First-principles data

formula, space group, case, theory, remark, result, expt.
MgSbO2F, P21/m, -2% uniaxial strain along [001], vdW-DF, -, V/N 15.1 Å3/atom, -
ordered BaPdTe0.5Se0.5, #12, -, SevenNet-0 (machine-learned potential), -, vt (polycrystal) 1.579 km s⁻¹; Debye temperature from elastic constants 173.1 K, -
ordered LiSnBr0.5Cl2.5, #1, -, HSE06 hybrid DFT, -, lowest zone-center optical phonon frequency (negative if imaginary) 37.89 1/cm, -
B2CrV3, #42, -, HSE06 hybrid DFT, -, calculated band-gap energy 0.00 eV, -
ClI2Rb3, #164, on the lattice of Cs3ClI2, HSE06 hybrid DFT, -, calculated direct band gap 4.495 eV, -
Al2Co3Ga, #164, -, DFT (PBEsol), -, N(E) within ~0.4 eV of EF 0.547 states/eV per atom; shear modulus (VRH average) 107.2 GPa; E_VRH 272.3 GPa; highest Γ-point phonon frequency of the simulation cell 364.0 1/cm; ΔE_mix vs. Pm-3m CoAl and Pm-3m CoGa -2.296 meV/atom; Hill-averaged Poisson ratio 0.270, -
AgRbTe, #194, -, SCAN, -, V/N 34.0 Å3/atom, -
TeZr2, #164, -, DFT-LDA, without LO-TO splitting, ω_max(Γ) 246 1/cm, -
χ-Co3W, -, "-3% biaxial strain in the (0001) plane, other dimensions held", HSE06 hybrid DFT, -, magnetization M 0.63 μB/atom, -
Si2Sr, #194, -, DFT (PBEsol), -, K0 59 GPa, "Si2Sr (Si2Sr type, P4332): bulk modulus 50.3 GPa"
LaFe2Ge2, I4/mmm, -0.8% uniaxial strain along [100], r2SCAN meta-GGA, -, lowest zone-center optical phonon frequency (negative if imaginary) 108.1 1/cm, -
NaCl-type OSr, -, "+1.6% biaxial strain in the (001) plane, other dimensions held", DFT-LDA, -, total (electronic + ionic) dielectric constant 21.0, "unstrained OSr (Fm-3m): static permittivity 13.3 (273 K, dielectric measurement at 2 MHz)"
In2MgN4Sn, #121, -, HSE12, -, V/N 14.6 Å3/atom, -
N3NbTaTi, #8, -, r2SCAN meta-GGA, -, electron-phonon resistivity at 300 K 44.3 micro-ohm cm, -
ordered Mg0.75Cd0.25S, #215, -0.75% uniaxial strain along [001], r2SCAN meta-GGA, -, calculated band-gap energy 3.27 eV, -
PSnW2, #99, -, SOGGA11, without LO-TO splitting, ω_max(Γ) 302 1/cm, -
chalcopyrite InLiTe2, #122, +0.8% biaxial strain in the (110) plane, DFT (PBEsol), -, V/N 32.7 Å3/atom, -
pyrochlore Ca2O7Ta2, -, -1.5% uniaxial strain along [111], DFT (PBEsol), -, total (electronic + ionic) dielectric constant 63.7, "unstrained Ca2O7Ta2 (monoclinic weberite polytype): static permittivity 22.6 (ceramic, microwave frequency, corrected for porosity)"
AgAlSSe, #9, -, rev-vdW-DF2, -, conduction-band effective mass 0.17 m_0, -
AlBSe4Zn, #82, -, SevenNet-0 (machine-learned potential), -, K0 45 GPa, -
ordered Rb0.5Cs0.25K0.25AgSe, #12, -, PET-OMat-S (machine-learned potential), -, lowest zone-center optical phonon frequency (negative if imaginary) 33.85 1/cm, -
I6Mg2Zn, #12, on the lattice of Mg2CdI6, HSE06+D3, -, lowest zone-center optical phonon frequency (negative if imaginary) 31.03 1/cm, -
AgI4Rb3, #65, on the lattice of Rb3InI4, r2SCAN meta-GGA, -, average nearest-neighbor distance 3.335 Å; mean distance d_avg of the 6 nearest atoms from the Ag site 3.381 Å, -
PtV2Zn5, #21, -, HSE12s, doubtful: the cell isn't fully relaxed, magnetization M 0.64 μB/atom, -